According to HISS, a (10-10) slab of BaPdO3 (space group P6_3mc) (19.6 Å film) has an E_vac − E_VBM of 5.70 eV.
At the r2SCAN meta-GGA level, a (11-20) slab of ZnInAsTe (space group R3m) (8.6 Å film) shows an E_vac − E_VBM of 5.30 eV.
At the HISS level, a Zr dopant on a Sc site in a sheet of ScSe2 (1 in 12) shows an E_vac − E_VBM of 6.55 eV.
At the DFT (PBEsol) level, the (11-20) surface of α-Ga2O3 (space group R-3c) (7.5 Å film) shows an E_vac − E_VBM of 7.15 eV.
At the BEEF-vdW level, a (11-20) slab of Ag2PbMnCl6 (space group R-3) (13.3 Å film) shows an E_vac − E_VBM of 6.44 eV.
At the AM05 level, a (001) slab of Na3NbSe4 (space group I-43m) (11.0 Å film) shows an E_vac − E_VBM of 5.66 eV.
At the TASK level, a free-standing 2D crystal of Mo2S2SeTe (space group Pm) (2 layers) (remark: doubtful) shows an E_vac − E_VBM of 4.30 eV.
At the DFT (PBEsol) level, a (110) slab of MgZn2Te3 (space group C222_1) (17.7 Å film) shows an E_vac − E_VBM of 5.56 eV.
At the rev-vdW-DF2 level, a free-standing 2D crystal of W2S2SeTe (space group Cm) (2 layers) (remark: doubtful) shows an E_vac − E_VBM of 5.99 eV.
According to HISS+SOC, a (11-20) slab of CsMgTlCl6 (space group P312) (6.6 Å film) has an E_vac − E_VBM of 8.62 eV.
At the r2SCAN meta-GGA level, the (11-20) surface of CsAcS2 (space group R-3m) (6.6 Å film) shows an E_vac − E_VBM of 3.86 eV.
According to DFT (PBEsol), the (001) surface of Ca3VN3 (space group Cmcm) (12.5 Å film) has an E_vac − E_VBM of 2.94 eV.
According to HSE06 hybrid DFT, a (100) slab of Li3UO4 (space group I4/mmm) (8.9 Å film) (remark: doubtful: the result may owe much to the strain of another method's geometry) has an E_vac − E_VBM of 3.45 eV.
According to SG4, a (100) slab of tetragonal zircon bismuth orthovanadate (7.3 Å film) has an E_vac − E_VBM of 7.28 eV.
According to r2SCAN meta-GGA, the (010) surface of Tl2PdHgCl6 (space group C2/m) (10.2 Å film) has an E_vac − E_VBM of 6.55 eV.
At the HSE06 hybrid DFT level, a (010) slab of Rb2SnZn2Te4 (space group C2/m) (6.7 Å film) shows an E_vac − E_VBM of 3.47 eV.
At the BEEF-vdW level, a (100) slab of Al5P2As3 (space group C2) (13.3 Å film) shows an E_vac − E_VBM of 5.21 eV.
According to DFT-LDA, a free-standing 2D crystal of Mo2S3Se (space group Pmc2_1) (4 layers) (remark: doubtful) has an E_vac − E_VBM of 5.97 eV.
According to DFT (PBEsol), a (100) slab of calcium hexafluorotitanate (space group C2/m) (12.3 Å film) has an E_vac − E_VBM of 9.23 eV.
According to DFT (PBEsol), the (11-20) surface of NaIBr2 (space group P63/mmc) (11.5 Å film) has an E_vac − E_VBM of 5.83 eV.
According to optPBE-vdW, a (100) slab of InGa2As2Sb (space group I-4m2) (10.5 Å film) has an E_vac − E_VBM of 4.76 eV.
According to DFT (PBEsol), the (110) surface of Pb4SnS5 (space group C2/m) (7.8 Å film) has an E_vac − E_VBM of 4.75 eV.
At the r2SCAN meta-GGA level, the (10-11) surface of ZnBi2O6 (space group P-31m) (9.7 Å film) shows an E_vac − E_VBM of 7.60 eV.
According to HSE06 hybrid DFT, a (001) slab of zirconium(IV) sulfide (space group Fd-3m) (7.7 Å film) has an E_vac − E_VBM of 6.35 eV. Measurements on ZrS2 (P-3m1) find an ionisation energy of 6.9 eV (single crystal, (001) face, photoemission threshold).
According to HSE06 hybrid DFT, a (10-10) slab of KLi2AsBr6 (space group R-3) (7.7 Å film) has an E_vac − E_VBM of 7.04 eV.
At the BLYP level, a (010) slab of SrSn2Te3 (space group Immm) (9.6 Å film) shows an E_vac − E_VBM of 3.96 eV.
According to HSE06 hybrid DFT, a (010) slab of Na2TiNi2S4 (space group C2/m) (7.0 Å film) has an E_vac − E_VBM of 4.97 eV.
According to DFT (PBEsol), the (010) surface of Cd2Hg2STe3 (space group Cm) (9.0 Å film) has an E_vac − E_VBM of 5.24 eV.
According to N12, a free-standing 2D crystal of 12H polytype of cadmium(II) iodide (space group P-3m1) (2 layers) has an E_vac − E_VBM of 6.09 eV.
According to HISS, a (100) slab of tripotassium vanadate (space group I-42m) (13.9 Å film) has an E_vac − E_VBM of 6.37 eV.
At the DFT-LDA level, a (010) slab of Ag2TeS2Se (space group Cmc2_1) (8.4 Å film) shows an E_vac − E_VBM of 5.58 eV.
At the HISS level, the (111) surface of Sc2CrH6 (space group Fm-3m) (11.2 Å film) shows an E_vac − E_VBM of 3.67 eV.